orthorhombic ordered Ba0.5Sr0.5TiO3 [Amm2], under biaxial strain of -3% in the (001) plane
functional: DFT-PBE
remark: doubtful
hole effective mass (harmonic mean over directions): 1.361 mₑ

rhombohedral TiNb4C2N3 [R3m]
functional: PET-MAD-S 1.6 (machine-learned potential)
Voigt–Reuss–Hill shear modulus: 108.2 GPa
polycrystalline Young's modulus (Hill): 283.2 GPa
elastic modulus C11: 377.0 GPa
elastic modulus C12: 152.0 GPa
elastic modulus C13: 202.3 GPa
elastic modulus C33: 353.6 GPa

Cd2ZnCl6 [C2/m], -0.8% biaxial strain in the (010) plane
functional: HSE06@PBE
calculated band gap: 4.90 eV

cubic Ni7Pd [Fm-3m]
functional: EAM (force field)
remark: without LO-TO splitting
maximum zone-center phonon frequency (no LO-TO splitting): 314 cm-1

orthorhombic Hg2SnS2Te [Imm2]
functional: LAK
electronic DOS in a window of about ±0.2 eV centered on the Fermi energy: 0.293 states/eV per atom

CuTaS3 [Pnma], +0.5% biaxial strain in the (001) plane
functional: DFT-PBEsol
E_strained − E_unstrained: 0.288 meV/atom
average in-plane stress (σxx + σyy)/2 (tensile > 0): 0.658 GPa

HfTaC [P3m1]
functional: SevenNet-l3i5 (machine-learned potential)
remark: without LO-TO splitting
maximum zone-center phonon frequency (no LO-TO splitting): 557 cm-1

tetragonal KLaSn2O6 [P4/mmm], under biaxial strain of +1.5% in the (110) plane
functional: DFT (LDA)
E_strained − E_unstrained: 5.417 meV/atom
average in-plane stress (σxx + σyy)/2 (tensile > 0): 4.583 GPa

rock-salt TiN [Fm-3m]
functional: optB88-vdW
bulk elastic modulus: 283 GPa
measured: bulk modulus = 292 GPa

monoclinic Fe2CoNi [P2/m], under uniaxial strain of +2% in the [010] direction, other dimensions fixed
functional: EAM (force field)
E_strained − E_unstrained: 4.045 meV/atom
axial stress under uniaxial loading (tensile positive): 5.580 GPa

trigonal YBiIn2O6 [P-3m1]
functional: DFT-PBEsol
lattice constant a: 3.671 Å
c-axis length: 12.51 Å
D_calc: 7.093 g/cm³
mean distance to the closest neighbouring atom: 2.158 Å
minimum distance from In to its nearest neighbors: 2.097 Å
longest In–X distance (X = first-shell neighbor): 2.123 Å

CuAu-type CuInSe2, under uniaxial strain of +3% in the [001] direction, other dimensions fixed
functional: DFT-PBE
lowest optical phonon frequency at Γ (imaginary shown as negative): 55.29 cm-1

hexagonal YZn5 [P6/mmm]
functional: DFT-PBE
atomic volume: 17.1 Å^3/atom
measured: volume = 17.00 Å³/atom (diffraction)

PbSi4C4Sn [P3m1], +2.4% biaxial strain in the (0001) plane, other dimensions held
functional: DFT (LDA)
electronic DOS in a window of about ±0.2 eV centered on the Fermi energy: 0.180 states/eV per atom
E_strained − E_unstrained: 18.42 meV/atom
average in-plane stress (σxx + σyy)/2 (tensile > 0): 8.221 GPa

hexagonal ZnSiN2 [P-6m2]
functional: PBEsol+D3+SOC
calculated band gap: 0.00 eV

trigonal ordered SnS0.5Se1.5 [P3m1]
functional: r²SCAN+rVV10
atomic volume: 24.4 Å^3/atom

Zr5S7Se3 [P3m1]
functional: PBE+D3(BJ)
D_calc: 4.505 g/cm³
mean distance to the closest neighbouring atom: 2.590 Å
lattice constant a: 3.663 Å
c-axis length: 29.11 Å
average of the 6 shortest interatomic distances from the Zr site: 2.595 Å

SnSiC2 [R3m]
functional: LAK
hole effective mass (harmonic mean over directions): 0.409 mₑ

monoclinic ordered Zr0.6Hf0.4O2 [C2/m]
functional: SCAN
remark: doubtful
hole effective mass (harmonic mean over directions): 0.709 mₑ

monoclinic VNi3Si4 [Pm]
functional: DFT-PBE
remark: doubtful: it includes the strain energy of another functional's geometry
formation energy from the elements: -0.39 eV per atom

TiWS2Se2, 2D slab
functional: PBE+rVV10L
work function: 5.82 eV

La3YMn4Si4 [P4mm]
functional: DFT-PBE
formation energy from the elements: -0.51 eV per atom

tetragonal Cs2SnBrI5 [I4mm], ε_biax = +2.4% in the (001) plane, all other strains zero
functional: DFT-PBEsol
remark: doubtful: the gap is so narrow that the bands may be inverted
conduction-band effective mass: 0.21 mₑ

monoclinic BiInSb2Te6 [Cm], +1% uniaxial deformation along [010]
functional: PBE+D3(BJ)
calculated band gap: 0.00 eV